CaMnSn (space group P4/nmm, no. 129) by MACE-MPA-0 (machine-learned potential) (remark: not the ground state) → volume 25.6 Å³/atom; vs experimental value: volume 25.16 Å³/atom (diffraction)
tetradymite-type Bi2Te2Se by DFT (LDA) → volume 30.9 Å³/atom
Ta3WCo2 (space group Fmm2), +0.75% biaxial strain in the (001) plane by EAM (force field) → volume 15.4 Å³/atom
ZrTiNi4Si4 (space group Cmmm, no. 65) by DFT (r2SCAN) → volume 13.2 Å³/atom
antiperovskite Ca3SnO, ε_biax = +1.5% in the (110) plane by PET-OMat-S+D3(BJ) (machine-learned potential) → volume 22.4 Å³/atom; vs experimental value: unstrained Ca3SnO (Pm-3m): volume 22.59 Å³/atom (diffraction)
plattnerite (lead dioxide), ε_biax = +1.5% in the (110) plane by DFT (r2SCAN) → volume 14.4 Å³/atom; vs experimental value: unstrained PbO2 (P42/mnm): volume 13.88 Å³/atom (diffraction)
Nb2Pd (space group I4/mcm, no. 140) by hybrid DFT (HSE06) → volume 17.2 Å³/atom
AgAuGa2Te4 (space group P1) by hybrid DFT (HSE06) (remark: doubtful: it relaxed to a cell whose proportions differ from the given one's by over 8%) → volume 31.5 Å³/atom